Simulation summary

Crystal  Space group  Method  Atomic volume [Å³/atom]  expt.
Li2TiF6  P-31m  r²SCAN  10.0  Li2TiF6 (P42/mnm): volume 10.64 Å³/atom (diffraction)
Pd2NiAl3  P4/mmm  PBEsol  13.3  -